DFT results

| crystal | symmetry | case | measured | method | remark | result |
|---|---|---|---|---|---|---|
| AsNi2GaO6 | R3 | - | - | vdW-DF-cx+U | - | largest on-site spin moment 1.775 Bohr magnetons |
| MgBeZn2S4 | I-42m | - | - | PBEsol | - | calculated bandgap energy 2.91 eV |
| FeNi4Zn3 | P4/mmm | - | - | r2SCAN | doubtful: it includes the strain energy of another functional's geometry | formation energy per atom -0.19 eV/atom |
| TaCr3Al2C2 | P3m1 | - | - | PBEsol | - | elastic modulus C33 352.4 GPa; elastic modulus C44 147.8 GPa; Hill-averaged Poisson ratio 0.218; longitudinal sound velocity v_l (polycrystalline) 7.187 km/s; shear sound speed (polycrystalline) 4.314 km/s; Debye temperature from elastic constants 626.0 K |
| intermetallic CrNi | Pm-3m | - | - | PBEsol | - | atomic volume 11.6 A^3/atom |
| calcium antimonide (CaSb4) | P21/c | - | - | LDA | - | average electron effective mass 0.42 mₑ |
| hafnium silicate | Cmmm | biaxially strained by +1.2% in the (010) plane | unstrained HfSiO4 (I41/amd): volume 10.73 Å³/atom (diffraction) | MACE-MPA-0 (machine-learned potential) | - | atomic volume 10.4 A^3/atom |
| ZrSi5N8 | F-43m | - | - | GFN1-xTB (tight binding) | - | softest optical mode frequency at q = 0 (negative if unstable) 175.6 cm^-1 |
| Na2Ba2UO2S4 | P-1 | +2.4% uniaxial strain along [001] | - | PBEsol | - | m_h* (harmonic average over directions) 1.431 mₑ; ΔE vs. the undeformed cell 1.674 meV/atom; uniaxial stress (tension positive) 1.002 GPa |
| CrOCl | - | sheet, +1% uniaxial strain in its plane, at right angles to a shortest lattice vector | - | PBEsol | - | calculated bandgap energy 0.66 eV |
| monoclinic SrBiO3 | - | shear strain of +0.75% between the [100] and [010] directions | - | B3LYP | - | calculated E_g (direct) 2.672 eV |
| yttrium manganese cobalt germanide (YMnCoGe2) | I-4m2 | - | - | MACE-MPA-0 (machine-learned potential) | - | atomic volume 16.7 A^3/atom |
| C14H24CoN2O15As4 | C2/c | - | - | r2SCAN+rVV10 | doubtful | a 17.76 angstrom; cell parameter along the b axis 17.85 angstrom; c-axis lattice parameter 7.552 angstrom |
| AcLaTl2Te3Se | P1 | - | - | HSE06 | - | relative energy vs. Pm ordering -2.731 meV/atom |
| Rb2K2AuBr2Cl | P2/m | - | - | LDA | - | atomic volume 33.1 A^3/atom |
| C16H24B2P2 | P-1 | under 2 GPa | C16H24B2P2 (P-1) at ambient pressure: volume 9.55 Å³/atom (99 K, diffraction) | r2SCAN+D3(BJ) | - | atomic volume 8.3 A^3/atom |